First-principles data

Task: estimate the SCAN result for the (11-20) surface of ordered In<sub>0.5</sub>Ga<sub>0.5</sub>Sb in P3m1 (6.8 Å thick layer) (remark: doubtful: it includes the strain energy of another functional's geometry).
Answer: E<sub>surf</sub> 0.44 J/m²

Q: What does MACE-MPA-0 (machine-learned potential) give for CoCu in P-6m2?
A: The B<sub>0</sub> is 162 GPa.

Q: What does r²SCAN+rVV10 give for a (001) film of Fe<sub>3</sub>Ni<sub>2</sub> (t<sub>film</sub> ≈ 13 Å, surface ∥ parent {100}_tet, Pt replacing the outermost Ni)?
A: The electron work function is 4.96 eV.

Task: estimate the PBE result for a N atom occupying an O lattice site (next to 1 Fe) in Ruddlesden–Popper Sr<sub>2</sub>FeO<sub>3</sub>F (16.7% N doping).
Answer: lattice parameter along the a axis 3.878 Å, ⟨d<sub>NN</sub>⟩ at the dopant site 1.739 Å and ΔV<sub>atom</sub>/V<sub>atom</sub> -0.278 %

Task: estimate the LDA result for the (010) surface of Ge<sub>2</sub>Sb<sub>2</sub>Te<sub>5</sub> (GST-225) in Cm (12.0 Å thick layer) (remark: doubtful: it includes the strain energy of another functional's geometry).
Answer: E<sub>surf</sub> 0.26 J/m²

Q: What does PET-OMat-S (machine-learned potential) give for the (111) surface of YB<sub>6</sub> (yttrium hexaboride) in Pm-3m (7.0 Å thick layer)?
A: The E<sub>surf</sub> is 1.43 J/m².

Q: What does HSE06@PBE give for In<sub>2</sub>GaP<sub>3</sub> in I-4m2?
A: The theoretical bandgap is 1.34 eV.

Task: estimate the PBEsol result for the (001) surface of CdO in Fm-3m (7.1 Å film).
Answer: theoretical bandgap 0.00 eV
Experimentally, bulk CdO (Fm-3m) has an optical gap of 2.3 eV (direct).

Task: estimate the MACE-MPA-0 (machine-learned potential) result for the (100) surface of epsilon-Ag<sub>3</sub>Sn in Pmmn (7.1 Å thick layer).
Answer: E<sub>surf</sub> 0.57 J/m²

Q: What does PBE give for a sheet of ordered Cd<sub>0.5</sub>Zn<sub>0.5</sub>Cl<sub>2</sub> in P2/m (1 ML)?
A: The electron affinity is 3.74 eV.

Task: estimate the PBE+D4 result for neutral antisite Ag on the In sublattice in delafossite silver indium oxide (28-atom supercell).
Answer: total spin moment per cell 2 μB and maximum local spin moment 0.598 μB

Task: estimate the HSEsol result for MgO (magnesia).
Answer: theoretical lowest direct bandgap 6.091 eV
Experiment gives it a band gap of 7.83 eV (rock salt).